Calculated properties

* monoclinic BiS2 in C2/m, ε_[100] = +1.6%, uniaxial: SCAN (remark: doubtful) direction-averaged hole mass m_h (harmonic mean) 0.416 m_0
* tetragonal ZrO2, biaxially strained by -1.5% in the (001) plane: PBEsol (001) out-of-plane strain 0.700 %
* orthorhombic ordered Hf0.5Ti0.5O2 in Cmmm, using the GeTiO4 cell parameters: PBEsol (remark: without LO-TO splitting) highest Γ-point phonon frequency 976 cm⁻¹
* Bi2S3, sheet, on the lattice of Bi2Se3: PBEsol electron affinity 5.74 eV
* ScAlNb2O8 in C222, +3.6% biaxial strain in the (010) plane, other dimensions held: optB88-vdW (remark: doubtful) conduction-band effective mass 0.50 m_0
* SiC in P3m1, at 4.5 GPa: PBE+D3 conduction-band effective mass 0.35 m_0; vs experiment: SiC (alpha, wurtzite, P63mc) at ambient pressure: electron mass 0.6 m_e (300 K)
* IrSi in F-43m, at 12 GPa: MACE-MPA-0 (machine-learned potential) cell volume per atom 18.0 Å³ per atom; vs experiment: IrSi (Pnma) at ambient pressure: volume 13.99 Å³/atom (diffraction)
* dyscrasite (Ag3Sb) in Pmm2, biaxially strained by -2% in the (100) plane: r2SCAN (remark: doubtful) ⟨v_F⟩ 9.549 10⁵ m/s, strain energy 3.472 meV per atom
* MgPb2TeO6 in Fm-3m, +0.75% biaxial strain in the (001) plane: r2SCAN (remark: without LO-TO splitting) highest Γ-point phonon frequency 763 cm⁻¹; vs experiment: unstrained MgPb2TeO6 (Fm-3m): highest zone-centre phonon 761 cm⁻¹ (powder, Raman)
* CuSbBr4, 2D slab: PBEsol calculated VBM–CBM gap 0.55 eV
* FeTi2S3Se in Cm: PET-OMat-S (machine-learned potential) minimum optical phonon frequency ω_min at the Γ point (imaginary modes negative) 138.6 cm⁻¹
* rhombohedral CoPdOSe in R3m, ε_[0001] = -0.75%, uniaxial: r2SCAN D(E) averaged from about 0.2 eV below to about 0.2 eV above E_F 0.414 states/eV per atom, ⟨v_F⟩ 2.973 10⁵ m/s